How well do first-principles methods describe Li7VN4 (P42/nmc)?

### Lattice constant a
| source | value | notes |
|---|---|---|
| r2SCAN | 6.708 Å | calculated |
| PBEsol | 6.694 Å | calculated |
| measured | 6.758 Å | diffraction |

### Lattice constant c
| source | value | notes |
|---|---|---|
| r2SCAN | 4.841 Å | calculated |
| PBEsol | 4.832 Å | calculated |
| measured | 4.882 Å | diffraction |

### Volume
| source | value | notes |
|---|---|---|
| r2SCAN | 9.08 Å³/atom | calculated |
| measured | 9.29 Å³/atom | diffraction |